| compound | space group | system | measured | method | remark | result |
|---|---|---|---|---|---|---|
| Y2O3 | P6/mmm | V_Y⁰, 30-atom simulation cell | - | GGA-PBEsol | - | mean outward shift of the defect site's first shell of neighbours 0.143 Å; largest shift of a host atom 0.266 Å |
| BiNbLi2O6 | R-3 | - | - | GGA-PBEsol | - | hole mass (harmonic mean over directions) 2.125 m_e; shear modulus (Hill average) 76.57 GPa; Young's modulus (Hill average) 191.2 GPa; elastic constant C11 226.4 GPa; elastic constant C12 56.26 GPa |
| CuZnSi2O6 | Cm | - | - | GGA-PBEsol | - | net magnetic moment 0.10 μB/atom |
| In6As3SbP2 | P31m | - | - | PET-OMAD-S+D3(BJ) (machine-learned potential) | - | volume 27.3 Å³/atom |
| NbPS | Immm | - | - | GGA-PBE | - | density of states within about 0.2 eV of the Fermi level 0.605 states/eV per atom |
| Ga2InP2As | P3m1 | S_P (next to 4 Ga), 1 of 8 replaced | - | LAK | doubtful: it includes the strain energy of another functional's geometry | substitution energy 0.50 eV |
| carobbiite (KF) | - | (110) facet, 20.6 Å thick layer | KF (Fm-3m): ionisation energy 10.44 eV (photoelectric threshold) | HSE06@PBE | - | ionization energy 7.43 eV |
| Ba2LaSbO6 | C2/m | - | - | PBE+D3(BJ) | - | shear modulus (Hill average) 32.02 GPa; Young's modulus (Hill average) 88.00 GPa; Poisson's ratio (Hill average) 0.374; longitudinal speed of sound in a polycrystal 5.009 km/s; transverse speed of sound in a polycrystal 2.245 km/s |
| rock-salt LiBr(001) surface | Fm-3m | 16.2 Å thick layer | bulk LiBr (NaCl structure, Fm-3m): band gap 7.6 eV | GGA-PBEsol | - | calculated band gap 4.92 eV |
| HgCd2S2Se | P3m1 | - | - | GGA-PBE | - | lattice constant a 4.272 Å; lattice constant c 10.48 Å |
| ScNbIr6B | F-43m | Ta substituting for Nb, 1 in 4 | - | GGA-PBE | - | lattice constant a 8.039 Å; mean distance from the doped site to its 12 nearest neighbours 2.841 Å; change in volume per atom -0.005 % |
| ordered Mg0.6Zn0.3Cd0.1O | Pm | - | - | PBEsol+U | doubtful: it includes the strain energy of another functional's geometry | energy of mixing from Mg3Zn2O5 and Mg3Cd2O5 in the R-3m structure 13.62 meV/atom |
| CaCu5-type Ni5La | - | - | formation enthalpy -158.9 kJ/mol (298 K) | GGA-PBE | doubtful: it includes the strain energy of another functional's geometry | formation energy -0.24 eV/atom |
| MoGeSi | I4mm | - | - | PET-OMat-S (machine-learned potential) | - | volume 14.4 Å³/atom |
| ordered Rb0.5K0.5CuO2(010) surface | Amm2 | 11.7 Å thick layer | - | MACE-MPA-0+D3(BJ) (machine-learned potential) | - | surface energy 0.41 J/m2 |
| MnNbP(010) surface | Pnma | 7.1 Å thick layer | - | LDA (VWN) | - | density of states within about 0.2 eV of the Fermi level 0.950 states/eV per atom; spin polarisation near the Fermi level -19.34 %; largest spin moment on one atom 2.493 μB |
| Rh2O3(II)-type Al2O3(010) surface | - | 7.2 Å thick layer | Al2O3 (phase not stated): electron affinity 1 eV | PBE+D3(BJ) | - | electron affinity 3.87 eV |
| PtPdGeSi | Pmn21 | neutral Pd vacancy, 32-atom cell | - | GGA-PBEsol | - | mean outward shift of the defect site's first shell of neighbours -0.092 Å; largest shift of a host atom 0.227 Å |
| CaH4CdO4 | - | 2D form | - | GGA-PBE | - | lattice constant a 3.605 Å; lattice constant b 6.194 Å; height between the outermost atoms 4.188 Å |
| ordered Mg0.25Cd0.75Se0.5Te0.125S0.375 | Cm | - | - | GGA-PBEsol | - | calculated band gap 0.97 eV |
| ilmenite SnZnO3(0001) surface | - | 9.5 Å thick layer | bulk SnZnO3 (R-3): band gap 3.7 eV (powder, optical absorption) | HSE06@PBE | - | calculated smallest direct gap 3.585 eV |
| MgGaInO4(11-20) surface | R3m | 5.0 Å thick layer | - | GGA-PBE | - | electron affinity 4.21 eV |
| Nb2Ta4N3 | C2/m | - | - | r²SCAN+rVV10 | - | density of states within about 0.4 eV of the Fermi level 0.367 states/eV per atom |
| PbSnO2 | P4mm | sheet, 3 layers | - | HSE06@PBE | doubtful | ionization energy 6.01 eV |